Computed values

When TiRu2IrO8 (P2/m, No. 10) is calculated with vdW-DF2, the V/N is 11.4 Å³ per atom.

When ordered Sn0.125Ge0.125Si0.75 (R3m, No. 160) is calculated with RPBE, the V/N is 23.0 Å³ per atom.

When KLaRuO4 (I4mm, No. 107) is calculated with r²SCAN, the formation energy is -2.16 eV atom⁻¹.

When LiCaMg2 (P4/mmm) (+3.6% biaxial strain in the (001) plane) is calculated with PBE+D3(BJ) (remark: doubtful), the energy relative to the unstrained structure is 9.366 meV atom⁻¹.

When GdAgGe (P-62m, No. 189) (+1.6% biaxial strain in the (0001) plane, other dimensions held) is calculated with DFT-LDA, the magnetization M is 2.34 μB per atom.

When ScAlBN3 (P3m1, No. 156) (on the lattice of GaAlBN3) is calculated with vdW-DF-C09, the calculated electronic band gap is 2.16 eV.

We ran GGA-PBEsol on ε-tantalum(III) nitride (P-62m, No. 189) (+1.5% biaxial strain in the (10-10) plane) and found that its average DOS within approximately ±0.2 eV of the Fermi level is 0.102 states/eV per atom, its energy relative to the unstrained structure is 10.31 meV atom⁻¹ and its ⟨σ_∥⟩ (tension positive) is 9.564 GPa.

We ran HSE06@PBE on an isolated sheet of ordered SnS0.75Se0.25 (+0.75% biaxial strain in its plane) (remark: doubtful) and found that its ionisation energy is 4.44 eV.

We ran PET-OMat-S (machine-learned potential) on ordered Ta0.75Nb0.25N (C2/m, No. 12) and found that its compression modulus is 344 GPa.

When SiSSe (P3m1, No. 156) is calculated with PET-OMat-S+D3(BJ) (machine-learned potential) (remark: without LO-TO splitting), the highest-frequency Γ mode without LO–TO splitting is 513 1/cm.

When tetragonal diruthenium trisilicide (P-4c2, No. 116) (+0.75% biaxial strain in the (001) plane) is calculated with SevenNet-l3i5 (machine-learned potential), the V/N is 14.1 Å³ per atom. Measurements on unstrained Ru2Si3 (P-4c2) find a volume of 13.47 Å³/atom (diffraction).

When greenockite (cadmium monosulfide) is calculated with DFT-LDA, the softest optical mode frequency at q = 0 (negative if unstable) is 40.91 1/cm.

We ran MACE-MPA-0 (machine-learned potential) on MgCd3Zn4O8 (P3m1, No. 156) (+1% uniaxial strain along [0001], other dimensions held) and found that its energy relative to the unstrained structure is 0.792 meV atom⁻¹ and its σ_uniaxial (tensile > 0) is 1.812 GPa.

We ran r²SCAN on an isolated sheet of LuLaTe6 (-2.4% biaxial strain in its plane) and found that its average DOS within approximately ±0.2 eV of the Fermi level is 0.170 states/eV per atom and its avg. in-plane σ_2D (tension > 0) is -5.618 N/m.

When an isolated sheet of ordered In0.75Ga0.25Se is calculated with revPBE+D3 (remark: doubtful), the ionisation energy is 5.61 eV.

We ran GGA-PBEsol on vanadium(IV) oxide(R) (+2% biaxial strain in the (001) plane, other dimensions held) and found that its magnetization M is 0.33 μB per atom.

When an isolated sheet of InSbSeTe2 is calculated with GGA-PBE (remark: doubtful), the EA is 4.81 eV.

When SrRuO3 (Imma) is calculated with SevenNet-l3i5 (machine-learned potential), the V/N is 12.6 Å³ per atom. Measurements on SrRuO3 (Pnma) find a volume of 12.08 Å³/atom (diffraction).

When MnFe2Ni9 (Cmmm, No. 65) (+3% biaxial strain in the (100) plane) is calculated with GGA-PBE, the magnetization M is 1.22 μB per atom.

We ran CHGNet 0.3.0 (machine-learned potential) on PtCoOSe (R3m, No. 160) (+1.5% uniaxial strain along [11-20]) and found that its V/N is 14.8 Å³ per atom.

When ordered W0.5Mo0.5S2 (P-6m2, No. 187) (+3.6% shear strain between [1-100] and [0001]) is calculated with GW (G0W0@PBE), the calculated electronic band gap is 1.24 eV. As measured, unstrained W0.5Mo0.5S2 (alloy, P63/mmc) has a band gap of 1.4 eV (photoluminescence at ambient conditions).

We ran r²SCAN on wurtzite zinc monoxide (P63mc, No. 186) (remark: doubtful: it includes the strain energy of another functional's geometry) and found that its E − E(P42/mnm) is -33.05 meV atom⁻¹.

When Sr2TiMnO6 (P4/mmm, No. 123) (-1% uniaxial strain along [100]) is calculated with GGA-PBEsol (remark: not the ground state), the V/N is 11.4 Å³ per atom.

When MgGeN2 (magnesium germanium nitride) (P3m1, No. 156) is calculated with r²SCAN (remark: without LO-TO splitting), the highest-frequency Γ mode without LO–TO splitting is 834 1/cm.

We ran GGA-PBEsol on MnCoRh6 (P4/mmm) (on the lattice of MnCoPt6) and found that its average DOS within approximately ±0.2 eV of the Fermi level is 1.600 states/eV per atom, its spin polarisation in the vicinity of the Fermi level is 26.74 % and its maximum local spin moment is 3.353 μ_B.

We ran GGA-PBE on NbVN2 (P-6, No. 174) (+3% biaxial strain in the (0001) plane) and found that its average DOS within approximately ±0.4 eV of the Fermi level is 0.216 states/eV per atom.

When CsCdF2I (Pmmm) (-1% biaxial strain in the (001) plane) is calculated with PBE+D3(BJ), the electron band mass is 0.35 m_e.

When SrTiO3 (strontium titanium trioxide) (Amm2, No. 38) (+2% biaxial strain in the (010) plane, other dimensions held) is calculated with GGA-PBE, the calculated minimum vertical band gap is 2.696 eV. Experimentally, unstrained SrTiO3 (cubic perovskite, Pm-3m) has a smallest direct gap of 3.77 eV (single crystal, 300 K, spectroscopic ellipsometry).

When InScN2 (P3m1) (on the lattice of InAlN2) is calculated with PBE0, the calculated minimum vertical band gap is 3.719 eV.

When KLaTi2O6 (P4/mmm) (on the lattice of KLaHf2O6) is calculated with GGA-PBEsol (remark: doubtful), the electron band mass is 0.68 m_e.

We ran MS2 on W2Mo (Fmmm, No. 69) and found that its average DOS within approximately ±0.2 eV of the Fermi level is 0.494 states/eV per atom and its average v_F is 7.323 10⁵ m/s.

We ran MACE-MPA-0 (machine-learned potential) on perovskite MgCNi3 and found that its isotropic shear modulus μ (Hill approximation) is 68.96 GPa, its VRH-averaged elastic modulus E is 181.8 GPa, its elastic stiffness c11 is 304.8 GPa, its elastic stiffness c12 is 98.16 GPa and its elastic stiffness c44 is 52.32 GPa.